Computed values

Q: What does DFT (r2SCAN) give for C15 ZrMo2 (Fd-3m) (+0.8% biaxial strain in the (001) plane)?
A: The density of states N(E) averaged over approximately EF ± 0.2 eV is 0.519 states/eV per atom, the strain energy per atom is 1.822 meV per atom and the average in-plane stress (tensile positive) is 1.903 GPa.

Q: What does AM05 give for cubic cobalt aluminide (CoAl) (Pm-3m) (same cell size and shape as RuAl)?
A: The density of states N(E) averaged over approximately EF ± 0.2 eV is 0.588 states/eV per atom, the average electron speed at the Fermi level is 2.762 10⁵ m/s and the largest local spin magnetic moment μ_spin is 0.000 μ_B.

Q: What does DFT-PBEsol give for WMo3N4 (P2/m) (+2.4% biaxial strain in the (010) plane)?
A: The density of states N(E) averaged over approximately EF ± 0.2 eV is 0.495 states/eV per atom, the strain energy per atom is 26.84 meV per atom and the average in-plane stress (tensile positive) is 17.69 GPa.

Q: What does revPBE give for rock-salt vanadium carbide (Fm-3m)?
A: The density of states N(E) averaged over approximately EF ± 0.2 eV is 0.587 states/eV per atom, the average electron speed at the Fermi level is 4.514 10⁵ m/s, the Hill shear modulus is 207.8 GPa, the isotropic Young's modulus in the Voigt–Reuss–Hill (VRH) scheme is 505.7 GPa, the second-order elastic constant C11 is 621.4 GPa and the second-order elastic constant C12 is 135.3 GPa.
Experimentally, VC (Fm-3m) has a shear modulus of 159 GPa and a Young's modulus of 430 GPa (polycrystal, ultrasonic).

Task: estimate the DFT-PBEsol result for monoclinic W3GeSi5 (Cm) (remark: doubtful).
Answer: density of states N(E) averaged over approximately EF ± 0.2 eV 0.122 states/eV per atom

Q: What does SCAN give for trigonal Al2InBSb4 (P3m1)?
A: The density of states N(E) averaged over approximately EF ± 0.2 eV is 0.069 states/eV per atom.

Task: estimate the rSCAN result for Cu2PF (R-3m).
Answer: density of states N(E) averaged over approximately EF ± 0.2 eV 0.299 states/eV per atom and average electron speed at the Fermi level 5.992 10⁵ m/s

Q: What does DFT-PBE give for rhombohedral Mo3Ti (R-3m)?
A: The density of states N(E) averaged over approximately EF ± 0.2 eV is 0.806 states/eV per atom and the average electron speed at the Fermi level is 5.312 10⁵ m/s.

Task: estimate the WC result for hexagonal Cu5Ca (P6/mmm).
Answer: density of states N(E) averaged over approximately EF ± 0.2 eV 0.404 states/eV per atom

Q: What does DFT-PBE give for rhombohedral AgNi2Co2 (R-3m)?
A: The density of states N(E) averaged over approximately EF ± 0.2 eV is 1.226 states/eV per atom, the near-EF spin polarization is -74.61 % and the largest local spin magnetic moment μ_spin is 1.695 μ_B.

Q: What does RPBE give for IrCo2 (P-3m1) (remark: not the ground state)?
A: The density of states N(E) averaged over approximately EF ± 0.2 eV is 1.286 states/eV per atom, the average electron speed at the Fermi level is 3.222 10⁵ m/s, the near-EF spin polarization is -18.03 % and the largest local spin magnetic moment μ_spin is 1.677 μ_B.

Q: What does PW91 give for cubic zinc arsenide (Zn3As2) (Pn-3m) (under an applied pressure of 1.5 GPa) (remark: doubtful)?
A: The density of states N(E) averaged over approximately EF ± 0.2 eV is 0.162 states/eV per atom.

Q: What does DFT (LDA) give for Al2B3N2P3 (Cm) (+3% uniaxial strain along [010], other dimensions held)?
A: The density of states N(E) averaged over approximately EF ± 0.2 eV is 0.121 states/eV per atom and the uniaxial tensile stress (negative in compression) is 9.215 GPa.

Q: What does WC give for cubic BiSi3 (Im-3m) (+2% biaxial strain in (001), no Poisson relaxation)?
A: The density of states N(E) averaged over approximately EF ± 0.2 eV is 0.560 states/eV per atom, the strain energy per atom is 10.44 meV per atom and the average in-plane stress (tensile positive) is 3.871 GPa.

Task: estimate the PW91 result for rhombohedral PtCo3GeSi3 (R3).
Answer: density of states N(E) averaged over approximately EF ± 0.2 eV 0.461 states/eV per atom

Task: estimate the DFT-PBE result for tetragonal Co2PtFe3 (P4/mmm).
Answer: density of states N(E) averaged over approximately EF ± 0.2 eV 0.736 states/eV per atom, near-EF spin polarization -57.01 % and largest local spin magnetic moment μ_spin 2.862 μ_B

Q: What does DFT (r2SCAN) give for HfMoCN (R3m)?
A: The density of states N(E) averaged over approximately EF ± 0.2 eV is 0.373 states/eV per atom and the average electron speed at the Fermi level is 5.390 10⁵ m/s.

Task: estimate the DFT-PBEsol result for cubic HfRu2SrO6 (Fm-3m).
Answer: density of states N(E) averaged over approximately EF ± 0.2 eV 0.730 states/eV per atom, near-EF spin polarization -49.52 % and largest local spin magnetic moment μ_spin 0.533 μ_B

Task: estimate the WC result for rhombohedral HgSnAsBi (R3m) (under an applied pressure of 4 GPa).
Answer: density of states N(E) averaged over approximately EF ± 0.2 eV 0.425 states/eV per atom

Task: estimate the DFT-PBEsol result for trigonal Al2CdCGe (P3m1).
Answer: density of states N(E) averaged over approximately EF ± 0.2 eV 0.302 states/eV per atom

Q: What does DFT-PBEsol give for MoReS4 (P-6m2) (on the lattice of MoReSe4)?
A: The density of states N(E) averaged over approximately EF ± 0.2 eV is 0.448 states/eV per atom, the near-EF spin polarization is 6.99 % and the largest local spin magnetic moment μ_spin is 0.310 μ_B.

Q: What does revPBE give for fluorite-type nickel disilicide (-3% uniaxial deformation along [001], cell otherwise fixed)?
A: The density of states N(E) averaged over approximately EF ± 0.2 eV is 0.296 states/eV per atom, the average electron speed at the Fermi level is 6.797 10⁵ m/s, the strain energy per atom is 6.884 meV per atom and the uniaxial tensile stress (negative in compression) is -5.525 GPa.

Q: What does DFT-PBEsol give for Cd4As2S (P3m1) (-2% biaxial strain in the (0001) plane)?
A: The density of states N(E) averaged over approximately EF ± 0.2 eV is 0.113 states/eV per atom, the strain energy per atom is 8.139 meV per atom and the average in-plane stress (tensile positive) is -2.069 GPa.

Task: estimate the rSCAN result for PtSSe (P-3m1) (remark: doubtful).
Answer: density of states N(E) averaged over approximately EF ± 0.2 eV 0.124 states/eV per atom